BeZn3Se4 (P-43m, No. 215) / r2SCAN+D3(BJ) / orientationally averaged electronic relative permittivity ε_r,∞ 6.170 / n_avg (long-wavelength limit, mean over directions) 2.484 / signed birefringence (n_ε − n_ω) 0.000
KLi2SbSe3S (Cm, No. 8) / GGA-PBEsol (remark: doubtful) / orientationally averaged electronic relative permittivity ε_r,∞ 5.521 / n_avg (long-wavelength limit, mean over directions) 2.350
Li2InGaSe4 (I-4, No. 82) / SOGGA11 / orientationally averaged electronic relative permittivity ε_r,∞ 5.073 / n_avg (long-wavelength limit, mean over directions) 2.252 / signed birefringence (n_ε − n_ω) 0.072
MgCdSe2 (Cm) / GGA-PBEsol / orientationally averaged electronic relative permittivity ε_r,∞ 5.954 / n_avg (long-wavelength limit, mean over directions) 2.440
Sn5PbSiO8 (Imm2, No. 44) / GGA-PBEsol / orientationally averaged electronic relative permittivity ε_r,∞ 5.708 / n_avg (long-wavelength limit, mean over directions) 2.389
RbLiGa2S4 (I-4, No. 82) / r2SCAN+D3(BJ) / orientationally averaged electronic relative permittivity ε_r,∞ 4.461 / n_avg (long-wavelength limit, mean over directions) 2.112 / signed birefringence (n_ε − n_ω) -0.061
InGaAl4P2As4 (Cm, No. 8), under biaxial strain of +3% in the (100) plane / GGA-PBEsol (remark: doubtful) / orientationally averaged electronic relative permittivity ε_r,∞ 10.61 / n_avg (long-wavelength limit, mean over directions) 3.257
InGa3N4 (R3m) / GGA-PBEsol (remark: doubtful) / orientationally averaged electronic relative permittivity ε_r,∞ 7.171 / n_avg (long-wavelength limit, mean over directions) 2.678
BaAg2HfSe2S2 (C2) / GGA-PBEsol (remark: doubtful) / orientationally averaged electronic relative permittivity ε_r,∞ 7.790 / n_avg (long-wavelength limit, mean over directions) 2.791
K2Mg3GeP4 (C222, No. 21) / r²SCAN / orientationally averaged electronic relative permittivity ε_r,∞ 5.957 / n_avg (long-wavelength limit, mean over directions) 2.441
BiGaO3 (Pcca), +1.2% uniaxial strain along [001] / r²SCAN / orientationally averaged electronic relative permittivity ε_r,∞ 4.751 / n_avg (long-wavelength limit, mean over directions) 2.180
magnesium orthogermanate (Cmc21, No. 36) / r2SCAN+D3(BJ) / orientationally averaged electronic relative permittivity ε_r,∞ 3.392 / n_avg (long-wavelength limit, mean over directions) 1.842 [measured: Mg2GeO4 (Fd-3m): refractive index = 1.769 (powder, at 589 nm, grain immersion in white light)]
Mg2ZrS2O2 (Cm, No. 8) / r²SCAN / orientationally averaged electronic relative permittivity ε_r,∞ 4.475 / n_avg (long-wavelength limit, mean over directions) 2.115
Ac4N2TeSeI2 (Cm) / GGA-PBEsol (remark: doubtful) / orientationally averaged electronic relative permittivity ε_r,∞ 6.659 / n_avg (long-wavelength limit, mean over directions) 2.580
CdGaAlSSe3 (P1, No. 1) / GGA-PBEsol / orientationally averaged electronic relative permittivity ε_r,∞ 6.673 / n_avg (long-wavelength limit, mean over directions) 2.583
Na3GaI4 (I4/mmm) / HLE16 / orientationally averaged electronic relative permittivity ε_r,∞ 3.338 / n_avg (long-wavelength limit, mean over directions) 1.827 / signed birefringence (n_ε − n_ω) -0.091
CsBiS2 (R3m) / r²SCAN / orientationally averaged electronic relative permittivity ε_r,∞ 6.942 / n_avg (long-wavelength limit, mean over directions) 2.635
Ag2TlBiCl6 (R3, No. 146) / r²SCAN / orientationally averaged electronic relative permittivity ε_r,∞ 3.967 / n_avg (long-wavelength limit, mean over directions) 1.992
Cu4TiTe4 (I-42m, No. 121), at 4 GPa / GGA-PBEsol (remark: doubtful) / orientationally averaged electronic relative permittivity ε_r,∞ 14.38 / n_avg (long-wavelength limit, mean over directions) 3.792
Cd2Sn2SSe3 (P3m1, No. 156) / GGA-PBEsol (remark: doubtful) / orientationally averaged electronic relative permittivity ε_r,∞ 9.752 / n_avg (long-wavelength limit, mean over directions) 3.123
K2HfCl2I4 (C2/m, No. 12), [001] axis strained uniaxially by -2.4% / r²SCAN / orientationally averaged electronic relative permittivity ε_r,∞ 3.530 / n_avg (long-wavelength limit, mean over directions) 1.879
barium nickelate (P63mc, No. 186), [11-20] axis strained uniaxially by -3% / GGA-PBEsol (remark: doubtful) / orientationally averaged electronic relative permittivity ε_r,∞ 6.448 / n_avg (long-wavelength limit, mean over directions) 2.539
RbKSr2Sb2 (P4mm, No. 99) / r²SCAN / orientationally averaged electronic relative permittivity ε_r,∞ 5.403 / n_avg (long-wavelength limit, mean over directions) 2.324
BaCdOPo (P63mc, No. 186), under biaxial strain of +0.75% in the (10-10) plane / GGA-PBEsol (remark: doubtful) / orientationally averaged electronic relative permittivity ε_r,∞ 7.742 / n_avg (long-wavelength limit, mean over directions) 2.783
CuZnVO4 (Cmcm) / r2SCAN+D3(BJ) / orientationally averaged electronic relative permittivity ε_r,∞ 6.171 / n_avg (long-wavelength limit, mean over directions) 2.484
ScCuSnS3 (Ama2, No. 40) / GGA-PBEsol (remark: doubtful) / orientationally averaged electronic relative permittivity ε_r,∞ 12.83 / n_avg (long-wavelength limit, mean over directions) 3.582
SrGa2Se2Te2 (Cccm, No. 66) / GGA-PBEsol (remark: doubtful) / orientationally averaged electronic relative permittivity ε_r,∞ 8.307 / n_avg (long-wavelength limit, mean over directions) 2.882
KBaHgSb (F-43m, No. 216) / GGA-PBEsol (remark: doubtful) / orientationally averaged electronic relative permittivity ε_r,∞ 18.01 / n_avg (long-wavelength limit, mean over directions) 4.243
ScGa2N3 (Imm2, No. 44) / AM05 / orientationally averaged electronic relative permittivity ε_r,∞ 6.345 / n_avg (long-wavelength limit, mean over directions) 2.519
MgZrIrTl (F-43m, No. 216) / GGA-PBEsol (remark: doubtful) / orientationally averaged electronic relative permittivity ε_r,∞ 22.46 / average lattice thermal conductivity at room temperature 3.400 W/(m·K) / orientation-averaged phonon thermal conductivity at room temperature for isotopically pure material 3.414 W/(m·K) / n_avg (long-wavelength limit, mean over directions) 4.739
NaAg2BiBr4Cl2 (P1, No. 1) / r²SCAN / orientationally averaged electronic relative permittivity ε_r,∞ 4.093 / n_avg (long-wavelength limit, mean over directions) 2.023
K3Ag3Bi2 (R-3m) / r2SCAN+D3(BJ) (remark: doubtful) / orientationally averaged electronic relative permittivity ε_r,∞ 9.495 / n_avg (long-wavelength limit, mean over directions) 3.081